Relaxed structures from a DFT study of Be on Hf's site in HfZrO4 (Cmmm)

They can include metastable forms and reference structures, such as a clean host or a free molecule. Learned potentials proposed many of the starting structures, and made any amorphous part.

A periodic cell (BeHf11O48Zr12, charge -2), relaxed in r2SCAN with forces of up to 0.15 eV/Å left:
72
Lattice="6.855 -6.8707 0 -6.855 -6.8707 0 0 0 -9.7154" pbc="T T T"
O 0.14 -1.334 -8.25
Zr -0.002 -10.344 -8.096
O -3.426 -8.994 -8.107
O 3.415 -8.999 -8.104
O -0.022 -8.166 -8.096
Zr -3.464 -6.879 -8.099
Zr 3.471 -6.873 -8.14
O -0.008 -5.534 -8.09
O -3.462 -4.765 -8.089
O 3.425 -4.752 -8.074
Zr -0.007 -3.431 -8.096
O 0.019 -12.278 -7.806
Hf -0.003 -0.034 -6.559
Hf -3.422 -10.295 -6.475
Hf 3.402 -10.291 -6.477
O -1.37 -10.226 -6.452
O -4.764 -6.908 -6.465
O -2.096 -6.874 -6.488
Hf 0.008 -6.885 -6.473
O 2.071 -6.867 -6.452
O 4.772 -6.936 -6.484
O -1.354 -3.392 -6.498
O 1.341 -3.436 -6.474
O 1.358 -10.213 -6.443
O 0.002 -12.449 -4.857
Zr -0.015 -10.367 -4.857
O -3.461 -8.98 -4.858
O 3.453 -8.986 -4.858
O -0.023 -8.185 -4.858
Zr -3.417 -6.872 -4.857
Zr 3.421 -6.874 -4.857
O -0.04 -5.533 -4.858
O -3.433 -4.754 -4.858
O 3.455 -4.757 -4.858
Zr -0.008 -3.406 -4.857
O 0.006 -1.35 -4.858
O -1.371 -10.227 -3.263
O 1.358 -10.211 -3.272
O 2.071 -6.866 -3.263
Hf -3.422 -10.295 -3.239
Hf 3.403 -10.291 -3.238
O -4.764 -6.909 -3.249
O -2.096 -6.873 -3.227
Hf 0.008 -6.885 -3.242
O 4.772 -6.937 -3.231
O -1.354 -3.392 -3.217
O 1.341 -3.436 -3.241
Hf -0.003 -0.035 -3.155
O 0.019 -12.277 -1.91
Zr -0.001 -10.343 -1.619
O -3.426 -8.994 -1.608
O 3.415 -8.999 -1.611
O -0.023 -8.166 -1.62
Zr -3.464 -6.88 -1.617
Zr 3.472 -6.873 -1.574
O -0.008 -5.533 -1.625
O -3.463 -4.766 -1.627
O 3.425 -4.752 -1.641
Zr -0.007 -3.431 -1.62
O 0.139 -1.334 -1.465
O -1.352 -10.31 0
O 1.346 -10.295 0
Hf 3.415 -10.312 0
O -4.801 -7.006 0
Hf -0.015 -6.871 0
O 2.036 -6.862 0
O 4.66 -6.86 0.001
O -2.116 -6.836 0
O -1.36 -3.467 0
O 1.358 -3.455 0
Hf 3.442 -3.464 0
Be 0.639 -0.846 0

A periodic cell (BeHf11O48Zr12), relaxed in r2SCAN with forces of up to 0.45 eV/Å left:
72
Lattice="6.855 -6.8707 0 -6.855 -6.8707 0 0 0 -9.7154" pbc="T T T"
O -1.331 -10.353 -9.661
O 1.332 -10.321 -9.651
O -2.094 -6.841 -9.705
O 2.004 -6.84 -9.699
O -1.345 -3.398 -9.704
O 1.347 -3.439 -9.698
O -0.023 -13.706 -8.486
Zr -0.007 -10.016 -8.096
O -3.416 -8.977 -8.085
O 3.386 -8.988 -8.069
O -0.027 -8.086 -8.086
Zr -3.499 -6.865 -8.143
Zr 3.451 -6.864 -8.145
O -0.027 -5.498 -8.094
O -3.422 -4.753 -8.112
O 3.394 -4.744 -8.093
Zr -0.002 -3.458 -8.094
O 0.065 -1.344 -7.935
O -1.328 -10.402 -6.524
O 1.311 -10.4 -6.518
O -4.809 -6.78 -6.481
O -2.102 -6.838 -6.507
O 2.041 -6.834 -6.452
O 4.78 -6.803 -6.468
Hf -3.433 -3.456 -6.481
Hf 3.415 -3.452 -6.479
O -1.352 -3.429 -6.467
O 1.335 -3.432 -6.456
Hf -0.019 -6.763 -6.431
Hf 6.829 -6.844 -6.317
O -3.399 -8.976 -4.883
O 3.399 -8.978 -4.886
O -0.03 -8.193 -4.899
Zr -3.429 -6.858 -4.882
Zr 3.391 -6.859 -4.862
O 0.001 -12.4 -4.767
Zr -0.012 -10.3 -4.84
O -0.032 -5.517 -4.812
O -3.422 -4.743 -4.837
O 3.426 -4.743 -4.841
Zr -0.014 -3.422 -4.834
O -0.001 -1.301 -4.84
O -4.77 -6.879 -3.252
O -2.073 -6.878 -3.285
O 2.048 -6.877 -3.276
Hf -3.429 -10.279 -3.234
O -1.334 -10.332 -3.211
O 1.33 -10.29 -3.234
Hf 3.421 -10.272 -3.235
Hf 0.002 -6.913 -3.22
O 4.776 -6.876 -3.224
O 1.343 -3.375 -3.236
O -1.347 -3.33 -3.212
Hf 6.841 -6.86 -3.104
Zr -3.397 -6.853 -1.651
O -0.024 -5.504 -1.666
Zr 0.013 -10.393 -1.586
O -3.38 -8.978 -1.609
O 3.362 -8.981 -1.614
O -0.022 -8.192 -1.582
Zr 3.423 -6.855 -1.584
O -3.408 -4.733 -1.629
O 3.397 -4.73 -1.633
Zr 0.012 -3.314 -1.598
O 0.131 -12.456 -1.508
O 0.125 -1.257 -1.5
Be -6.331 -6.876 -0.424
O -4.74 -6.874 -0.091
Hf -0.023 -6.761 -0.066
Hf 3.434 -10.286 0.001
O 4.603 -6.873 -0.023
Hf 3.425 -3.438 0

A periodic cell (BeHf11O48Zr12, charge +2), relaxed in r2SCAN with forces of up to 0.47 eV/Å left:
72
Lattice="6.855 -6.8707 0 -6.855 -6.8707 0 0 0 -9.7154" pbc="T T T"
O -1.34 -10.303 -9.7
O -2.11 -6.871 -9.695
O -1.341 -3.45 -9.702
O -6.334 -6.896 -8.929
O 0.134 -12.58 -8.114
Zr 0.033 -10.213 -8.135
O 3.442 -8.988 -8.111
O -3.447 -8.944 -8.122
O -0.003 -8.187 -8.102
Zr 3.551 -6.872 -8.148
O 0 -5.557 -8.104
O -3.452 -4.802 -8.125
O 3.437 -4.757 -8.113
Zr 0.032 -3.526 -8.131
O 0.07 -1.179 -8.1
Zr -3.204 -6.871 -7.943
O -1.317 -10.389 -6.519
O 1.35 -10.334 -6.503
O -4.733 -6.877 -6.508
Hf 0.136 -6.866 -6.459
O 2.154 -6.873 -6.524
O 4.841 -6.859 -6.467
Hf -3.423 -3.431 -6.492
O -1.32 -3.365 -6.518
O 1.352 -3.419 -6.502
Hf 3.433 -3.447 -6.491
O -2.011 -6.869 -6.404
Hf -6.833 -6.856 -6.283
Zr 0.006 -10.279 -4.863
O -3.411 -8.974 -4.881
O 3.414 -8.994 -4.871
O 0.071 -8.193 -4.877
Zr -3.52 -6.873 -4.855
Zr 3.477 -6.871 -4.873
O 0.073 -5.547 -4.874
O -3.416 -4.77 -4.879
O 3.413 -4.75 -4.866
Zr 0.008 -3.454 -4.864
O 0.075 -12.413 -4.786
O 0.074 -1.324 -4.802
O -2.001 -6.869 -3.356
O -1.348 -10.293 -3.259
Hf 3.419 -10.312 -3.253
O 2.125 -6.871 -3.262
O 4.81 -6.876 -3.263
O -1.348 -3.448 -3.26
Hf 3.419 -3.429 -3.251
O 1.34 -10.338 -3.228
O -4.704 -6.877 -3.153
Hf 0.104 -6.87 -3.244
O 1.339 -3.396 -3.229
Hf -6.802 -6.876 -3.138
Zr -3.128 -6.871 -1.768
O -0.1 -12.47 -1.554
Zr -0.022 -10.387 -1.625
O 3.438 -9 -1.638
O -3.432 -8.933 -1.602
O -0.03 -8.192 -1.632
Zr 3.455 -6.871 -1.645
O -0.022 -5.55 -1.631
O -3.436 -4.811 -1.604
O 3.433 -4.743 -1.639
Zr -0.023 -3.359 -1.624
O -0.104 -1.276 -1.55
Be 6.303 -6.872 -0.606
Hf 0.063 -6.873 -0.051
O 4.81 -6.866 -0.07
Hf -3.419 -10.309 -0.014
O 1.348 -10.305 -0.021
O 2.11 -6.875 -0.002
Hf -3.418 -3.434 -0.014
O 1.347 -3.425 -0.018

A periodic cell (BeHf11O48Zr12, charge +2), relaxed in r2SCAN with forces of up to 0.45 eV/Å left:
72
Lattice="6.855 -6.8707 0 -6.855 -6.8707 0 0 0 -9.7154" pbc="T T T"
Hf 3.39 -10.318 -9.711
O -2.154 -6.853 -9.702
O 2.044 -6.855 -9.704
O 4.774 -6.87 -9.651
O 1.306 -3.417 -9.695
Hf 3.392 -3.445 -9.71
Hf -0.016 -6.789 -9.639
Be 6.249 -6.914 -9.074
O -0.158 -12.477 -8.161
Zr -0.05 -10.398 -8.109
O -3.461 -8.978 -8.103
O 3.366 -8.998 -8.089
O -0.036 -8.207 -8.126
Zr 3.371 -6.873 -8.057
O -0.042 -5.537 -8.05
O -3.504 -4.786 -8.108
O 3.383 -4.756 -8.084
Zr -0.056 -3.339 -8.075
O -0.2 -1.278 -8.084
Zr -3.429 -6.886 -8.048
Hf -0.038 -13.69 -6.553
O 1.29 -10.378 -6.479
O -1.374 -10.327 -6.463
Hf 3.381 -10.313 -6.469
O -4.82 -6.863 -6.498
O -2.132 -6.891 -6.504
Hf -0.014 -6.93 -6.491
O -1.395 -3.452 -6.456
O 1.301 -3.395 -6.47
Hf 3.387 -3.44 -6.469
O 2.042 -6.89 -6.43
O 4.731 -6.848 -6.441
Zr -3.488 -6.87 -4.873
O -0.023 -5.56 -4.875
Zr -0.039 -3.499 -4.864
O -0.013 -1.349 -4.931
O -0.009 -12.454 -4.833
Zr -0.036 -10.327 -4.847
O -3.443 -8.979 -4.841
O 3.363 -8.987 -4.846
O -0.013 -8.215 -4.828
Zr 3.415 -6.87 -4.828
O -3.441 -4.762 -4.837
O 3.377 -4.761 -4.847
Hf 0.005 -0.148 -3.438
O -2.067 -6.865 -3.315
Hf 0.048 -6.832 -3.283
O -1.355 -10.404 -3.186
O 1.297 -10.364 -3.178
Hf 3.396 -10.299 -3.225
O 2.085 -6.866 -3.196
O 4.832 -6.863 -3.18
O -4.801 -6.842 -3.222
O 1.303 -3.389 -3.222
Hf 3.395 -3.449 -3.228
O -1.352 -3.302 -3.196
Zr -3.296 -6.875 -1.71
Zr -0.04 -10.046 -1.605
O -3.39 -8.984 -1.628
O 3.36 -8.983 -1.601
O -0.071 -8.104 -1.607
Zr 3.471 -6.872 -1.554
O -0.051 -5.527 -1.623
O -3.416 -4.775 -1.622
O 3.362 -4.766 -1.608
Zr -0.013 -3.51 -1.574
O 0.146 -1.176 -1.559
O -6.289 -6.91 -0.674
O -4.927 -7.023 -0.22
O 1.287 -10.374 -0.043
O -1.371 -10.35 -0.04
O -1.38 -3.435 -0.004

A periodic cell (BeHf11O48Zr12, charge +1, atomic moments summing to 0.9 μB), relaxed in r2SCAN with forces of up to 0.24 eV/Å left:
72
Lattice="6.855 -6.8707 0 -6.855 -6.8707 0 0 0 -9.7154" pbc="T T T"
O -1.335 -10.227 -9.713
O -2.073 -6.828 -9.698
Hf -0.017 -6.805 -9.682
O 0.107 -1.317 -8.31
Zr 0.022 -10.359 -8.098
O -3.424 -8.991 -8.102
O 3.452 -8.943 -8.14
O 0.073 -8.158 -8.118
Zr -3.493 -6.869 -8.104
O 0.067 -5.552 -8.065
O -3.467 -4.75 -8.083
O 3.479 -4.796 -8.11
Zr 0.005 -3.432 -8.099
Zr 3.198 -6.865 -7.955
O -0.001 -12.298 -7.863
O 4.738 -6.944 -6.554
Hf -0.015 -0.045 -6.649
Hf -3.394 -10.284 -6.479
Hf 3.425 -10.281 -6.472
Hf -0.089 -6.966 -6.462
O -4.793 -6.908 -6.471
O -2.12 -6.887 -6.481
O -1.337 -3.385 -6.503
O 1.363 -3.437 -6.483
O -1.336 -10.219 -6.444
O 1.37 -10.233 -6.435
O 2.042 -6.876 -6.4
O -3.449 -8.975 -4.852
Zr -3.47 -6.864 -4.857
Zr 3.542 -6.874 -4.859
O -0.043 -5.569 -4.879
O 3.48 -4.768 -4.87
O -3.409 -4.746 -4.864
Zr 0.018 -3.476 -4.881
O -0.011 -1.374 -4.871
O -0.033 -12.496 -4.819
Zr 0.007 -10.414 -4.849
O 3.427 -8.982 -4.839
O -0.006 -8.212 -4.815
O 4.781 -6.972 -3.252
O 2.098 -6.852 -3.279
Hf -0.042 -6.845 -3.273
O 1.351 -3.437 -3.259
Hf 0.011 -0.187 -3.289
O 1.346 -10.377 -3.178
Hf -3.415 -10.296 -3.247
O -1.337 -10.313 -3.213
O -2.095 -6.87 -3.245
O -4.804 -6.826 -3.207
Hf -3.417 -3.441 -3.233
O -1.335 -3.409 -3.232
Zr 3.34 -6.864 -1.733
O -0.48 -12.455 -1.566
Zr -0.005 -10.137 -1.593
O -3.387 -8.988 -1.631
O 3.469 -8.951 -1.591
O 0.026 -8.139 -1.613
Zr -3.422 -6.873 -1.606
O 0.049 -5.545 -1.625
O -3.413 -4.762 -1.617
O 3.383 -4.762 -1.634
Zr 0.003 -3.439 -1.627
O 0.148 -1.332 -1.494
O 5.386 -6.037 -0.776
Hf -3.405 -10.308 0
O 1.356 -10.33 -0.037
O -4.783 -7.006 -0.024
O 2.175 -6.854 -0.026
Hf -3.416 -3.451 -0.001
O -1.336 -3.505 -0.002
O 1.369 -3.408 -0.004
Be 0.712 -0.927 -0.035

A periodic cell (BeHf11O48Zr12), relaxed in r2SCAN with forces of up to 0.17 eV/Å left:
72
Lattice="6.855 -6.8707 0 -6.855 -6.8707 0 0 0 -9.7154" pbc="T T T"
O -1.358 -10.271 -9.701
Hf 0.019 -6.855 -9.698
O -2.059 -6.829 -9.687
O 1.357 -3.425 -9.708
O 0.119 -1.318 -8.29
Zr 0.013 -10.365 -8.099
O -3.435 -8.982 -8.111
O 3.459 -8.937 -8.14
O 0.059 -8.172 -8.105
Zr -3.496 -6.863 -8.105
O 0.056 -5.557 -8.079
O 3.466 -4.777 -8.105
O -3.466 -4.743 -8.089
Zr -0.007 -3.433 -8.107
Zr 3.253 -6.849 -7.956
O -0.004 -12.289 -7.808
Hf -0.011 -0.052 -6.609
Hf -3.407 -10.267 -6.484
Hf 3.413 -10.277 -6.474
O 1.369 -10.223 -6.452
O -4.782 -6.899 -6.47
O -2.111 -6.876 -6.482
Hf -0.079 -6.938 -6.461
O 4.742 -6.94 -6.522
O -1.347 -3.379 -6.503
O 1.348 -3.435 -6.487
O -1.351 -10.208 -6.446
O 2.049 -6.862 -6.431
Zr 0.001 -10.41 -4.865
O -3.472 -8.953 -4.87
Zr -3.459 -6.846 -4.852
O -0.025 -5.567 -4.863
O -3.412 -4.735 -4.867
O 3.461 -4.75 -4.877
Zr 0.005 -3.456 -4.874
O 0.002 -12.481 -4.816
O 3.399 -8.977 -4.843
O 0.036 -8.208 -4.831
Zr 3.485 -6.859 -4.822
O 0.007 -1.361 -4.84
Hf -3.438 -10.275 -3.258
O -1.359 -10.258 -3.267
O 4.803 -6.975 -3.317
O -2.071 -6.872 -3.251
Hf 0.016 -6.884 -3.253
O 1.336 -3.435 -3.271
O 1.329 -10.397 -3.176
Hf 3.418 -10.285 -3.227
O -4.776 -6.811 -3.202
O 2.128 -6.836 -3.234
O -1.35 -3.42 -3.229
Hf 0.021 -0.136 -3.22
Zr 3.498 -6.811 -1.665
O 3.323 -4.706 -1.666
O -0.485 -12.462 -1.606
Zr -0.062 -10.268 -1.606
O -3.387 -8.971 -1.629
O 3.468 -8.951 -1.599
O -0.007 -8.197 -1.607
Zr -3.391 -6.864 -1.606
O 0.05 -5.567 -1.617
O -3.413 -4.753 -1.616
Zr 0.003 -3.452 -1.631
O 0.209 -1.373 -1.514
O 5.327 -6.28 -0.832
O 1.338 -10.332 -0.04
Hf 3.421 -10.303 -0.009
O -4.776 -7.001 -0.028
O 2.198 -6.86 -0.018
O -1.347 -3.486 -0.008
Hf 3.43 -3.439 -0.017
Be 0.688 -0.891 -0.037

A periodic cell (BeHf11O48Zr12, charge +1, atomic moments summing to 0.9 μB), relaxed in r2SCAN with forces of up to 0.33 eV/Å left:
72
Lattice="6.855 -6.8707 0 -6.855 -6.8707 0 0 0 -9.7154" pbc="T T T"
Hf 3.389 -10.326 -9.712
O -2.142 -6.862 -9.689
O 2.081 -6.862 -9.713
Hf 0.021 -6.753 -9.657
O -1.4 -3.487 -9.696
Hf 3.368 -3.457 -9.712
O 4.823 -6.828 -9.646
Be 6.334 -6.848 -9.092
Zr -0.06 -10.382 -8.098
O -3.483 -8.962 -8.126
O 3.376 -8.994 -8.105
O -0.037 -8.206 -8.142
Zr 3.409 -6.869 -8.066
O -3.515 -4.784 -8.092
O 3.388 -4.749 -8.071
Zr -0.053 -3.321 -8.107
O -0.138 -1.252 -8.127
O -0.183 -12.444 -8.048
Zr -3.38 -6.873 -8.016
O -0.023 -5.541 -8.044
O -1.387 -10.275 -6.454
O 1.286 -10.325 -6.479
Hf 3.373 -10.291 -6.471
Hf 0.01 -6.966 -6.49
O -4.807 -6.902 -6.498
O -2.117 -6.9 -6.468
O 2.064 -6.905 -6.452
Hf 6.822 -6.858 -6.498
O -1.401 -3.438 -6.479
O 1.303 -3.384 -6.494
Hf 3.379 -3.418 -6.47
O 4.736 -6.908 -6.432
O -0.003 -12.456 -4.854
Zr -3.517 -6.877 -4.859
O 0.017 -5.589 -4.906
O -3.506 -4.775 -4.875
O 3.378 -4.756 -4.874
Zr -0.041 -3.519 -4.879
O -0.009 -1.373 -4.865
Zr -0.04 -10.369 -4.835
O -3.471 -8.983 -4.822
O 3.37 -8.994 -4.825
O 0.006 -8.226 -4.812
Zr 3.415 -6.869 -4.824
O -2.068 -6.861 -3.319
Hf 0.066 -6.807 -3.269
O -1.404 -3.545 -3.295
O 1.308 -3.505 -3.253
Hf 0.017 -0.2 -3.312
O -1.371 -10.401 -3.176
O 1.286 -10.403 -3.16
O 2.102 -6.871 -3.184
O -4.785 -6.845 -3.185
O 4.81 -6.758 -3.215
Hf -3.463 -3.471 -3.235
Hf 3.37 -3.475 -3.226
O -0.176 -1.443 -1.824
Zr -3.254 -6.874 -1.705
Zr -0.046 -10.057 -1.593
O -3.447 -8.972 -1.616
O 3.406 -8.999 -1.62
O -0.067 -8.126 -1.609
Zr 3.536 -6.887 -1.558
O -0.074 -5.559 -1.622
O -3.43 -4.789 -1.609
O 3.379 -4.772 -1.597
Zr -0.066 -3.409 -1.622
O -6.187 -6.494 -0.578
O -4.934 -6.769 -0.16
O -1.385 -10.359 -0.036
O 1.288 -10.371 -0.03
O 1.294 -3.433 -0.006

A periodic cell (BeHf11O48Zr12, charge +1, atomic moments summing to 0.9 μB), relaxed in r2SCAN with forces of up to 0.17 eV/Å left:
72
Lattice="6.855 -6.8707 0 -6.855 -6.8707 0 0 0 -9.7154" pbc="T T T"
O -1.329 -10.375 -9.658
Hf -3.426 -10.303 -9.709
Hf 3.431 -10.282 -9.708
O -2.086 -6.845 -9.712
O 2.021 -6.846 -9.703
O 4.64 -6.839 -9.689
O -1.337 -3.382 -9.695
O 1.343 -3.431 -9.688
O 1.332 -10.341 -9.65
O 6.755 -6.905 -8.626
Zr -0.006 -10.054 -8.089
O -3.402 -8.962 -8.09
O 3.37 -8.974 -8.071
O -0.025 -8.124 -8.082
Zr -3.467 -6.85 -8.14
Zr 3.418 -6.849 -8.119
O -0.023 -5.544 -8.091
O -3.389 -4.745 -8.102
O 3.358 -4.733 -8.082
Zr -0.005 -3.567 -8.107
O 0.032 -1.239 -8.015
O -1.331 -10.414 -6.514
O 1.311 -10.415 -6.508
Hf 3.421 -10.304 -6.479
O -4.851 -6.778 -6.517
O -2.104 -6.842 -6.495
O 4.799 -6.801 -6.478
O -1.342 -3.382 -6.492
O 1.32 -3.362 -6.488
Hf 3.416 -3.429 -6.478
Hf -0.026 -6.815 -6.418
O 2.038 -6.842 -6.438
Hf 6.818 -6.842 -6.229
O -3.403 -8.962 -4.876
O 3.399 -8.965 -4.876
O -0.029 -8.193 -4.873
Zr -3.44 -6.844 -4.874
O -0.002 -12.399 -4.753
Zr -0.01 -10.286 -4.833
Zr 3.384 -6.848 -4.842
O -0.027 -5.522 -4.832
O -3.407 -4.734 -4.844
O 3.405 -4.734 -4.849
Zr -0.014 -3.441 -4.843
O -0.008 -1.294 -4.814
O -4.768 -6.864 -3.251
O -2.078 -6.866 -3.28
Hf -3.429 -10.278 -3.232
O -1.333 -10.344 -3.208
O 1.332 -10.297 -3.229
Hf 3.424 -10.266 -3.228
Hf 0.008 -6.892 -3.206
O 2.06 -6.867 -3.248
O 4.779 -6.868 -3.217
O 1.338 -3.388 -3.244
O -1.339 -3.335 -3.22
Hf 6.835 -6.855 -3.099
Zr 0.013 -10.403 -1.582
O -3.395 -8.97 -1.606
O 3.384 -8.971 -1.604
O -0.025 -8.208 -1.596
Zr -3.397 -6.847 -1.648
Zr 3.46 -6.847 -1.566
O -0.023 -5.515 -1.641
O -3.404 -4.728 -1.623
O 3.397 -4.725 -1.625
Zr 0.016 -3.329 -1.604
O 0.134 -12.473 -1.514
O 0.149 -1.265 -1.53
Be -6.284 -6.891 -0.546
O -4.764 -6.849 -0.063
Hf -0.014 -6.818 -0.078

A periodic cell (BeHf23O96Zr24, charge -2), relaxed in r2SCAN:
144
Lattice="-13.71 0 0 -6.855 -6.8707 9.7154 -6.855 6.8707 9.7154" pbc="T T T"
Hf -6.862 -0.001 0
Zr -10.309 -0.018 1.614
Zr -3.374 -0.006 1.567
Hf -13.704 -0.04 3.098
O -15.781 -0.074 3.226
O -11.616 -0.044 3.245
O -8.941 -0.008 3.23
Hf -6.842 -0.007 3.244
O -4.78 -0.002 3.252
O -10.292 -2.12 4.849
O -6.861 -1.329 4.845
Zr -10.274 -0.01 4.849
Zr -3.425 -0.011 4.826
O -13.703 1.304 4.833
O -17.119 2.105 4.847
Zr -13.711 3.397 4.836
Zr -13.708 -3.429 4.86
O -17.12 -2.123 4.856
O -13.7 -1.344 4.859
O -6.868 1.322 4.86
O -10.278 2.106 4.857
Hf -13.708 -0.008 6.43
Hf -17.145 -3.439 6.475
O -15.056 -3.443 6.479
O -12.364 -3.438 6.476
Hf -10.273 -3.43 6.48
O -8.215 -3.364 6.457
O -5.49 -3.359 6.452
O -15.788 -0.008 6.471
O -11.622 -0.007 6.474
O -8.935 -0.009 6.478
Hf -6.847 -0.029 6.479
O -4.763 -0.01 6.467
Hf -17.13 3.422 6.474
O -15.053 3.418 6.476
O -12.359 3.429 6.474
Hf -10.286 3.437 6.48
O -5.502 3.422 6.477
O -8.196 3.47 6.495
O -6.832 -5.427 7.857
O -13.72 -5.548 8.096
O -17.162 -4.772 8.096
O -10.28 -4.753 8.081
Zr -6.852 -3.487 8.105
Zr -13.708 -3.435 8.096
O -17.117 -2.123 8.101
O -10.295 -2.114 8.106
O -13.707 -1.327 8.096
O -6.851 -1.305 8.095
Zr -17.13 -0.014 8.086
Zr -10.279 -0.006 8.093
O -13.705 1.316 8.087
O -6.84 1.32 8.091
O -17.128 2.096 8.093
O -10.279 2.103 8.089
Zr -13.703 3.425 8.088
Zr -6.851 3.426 8.098
O -17.114 4.733 8.094
O -10.299 4.737 8.1
O -13.724 5.538 8.098
O -6.71 5.528 8.261
O -15.811 -6.858 9.716
Hf -10.272 -3.457 9.716
O -19.21 -3.414 9.716
Hf -17.145 -3.449 9.716
O -15.058 -3.446 9.715
O -12.361 -3.446 9.716
O -8.207 -3.425 9.715
Hf -20.556 -0.021 9.716
O -18.469 -0.006 9.716
O -15.787 -0.002 9.716
Hf -13.707 -0.001 9.716
O -11.625 0.005 9.716
O -8.936 0.005 9.716
O -19.197 3.406 9.716
Hf -17.12 3.414 9.716
O -15.046 3.413 9.715
O -12.361 3.415 9.716
Hf -10.278 3.429 9.716
O -8.201 3.392 9.715
Be -19.918 6.026 9.715
O -18.499 6.721 9.715
O -11.667 6.869 9.715
O -9.041 6.867 9.716
O -20.42 5.528 11.17
O -13.72 -5.548 11.335
O -17.162 -4.772 11.335
Zr -20.563 -3.487 11.325
Zr -13.708 -3.435 11.334
O -17.117 -2.123 11.331
O -10.295 -2.114 11.325
O -20.561 -1.305 11.336
O -13.707 -1.327 11.335
Zr -17.13 -0.014 11.345
Zr -10.279 -0.006 11.338
O -20.55 1.32 11.34
O -13.705 1.316 11.344
O -17.128 2.096 11.338
O -10.279 2.103 11.342
Zr -20.561 3.426 11.333
Zr -13.703 3.425 11.343
O -17.114 4.733 11.337
O -10.299 4.737 11.332
O -13.724 5.538 11.332
O -10.28 -4.753 11.35
O -20.542 -5.427 11.574
O -21.906 3.471 12.936
O -21.925 -3.363 12.973
O -19.2 -3.359 12.979
Hf -17.145 -3.439 12.957
O -15.056 -3.443 12.951
O -12.364 -3.439 12.955
Hf -10.274 -3.43 12.951
O -22.644 -0.009 12.953
Hf -20.557 -0.029 12.952
O -18.473 -0.01 12.964
O -15.787 -0.008 12.96
Hf -13.707 -0.009 13.001
O -11.622 -0.007 12.956
O -19.212 3.422 12.954
Hf -17.13 3.422 12.957
O -15.053 3.419 12.955
O -12.359 3.429 12.957
Hf -10.287 3.437 12.952
Zr -13.708 -3.429 14.571
O -17.12 -2.123 14.575
O -10.292 -2.12 14.582
O -20.571 -1.329 14.586
O -13.7 -1.345 14.572
Zr -23.984 -0.01 14.582
Zr -17.134 -0.011 14.605
O -20.577 1.322 14.571
O -13.703 1.304 14.598
O -23.987 2.106 14.574
O -17.119 2.105 14.584
Zr -13.711 3.397 14.595
O -15.781 -0.074 16.205
O -22.651 -0.008 16.201
Hf -20.552 -0.007 16.187
O -18.49 -0.002 16.179
O -11.616 -0.044 16.186
Hf -13.704 -0.041 16.333
Zr -24.019 -0.018 17.817
Zr -17.083 -0.006 17.864
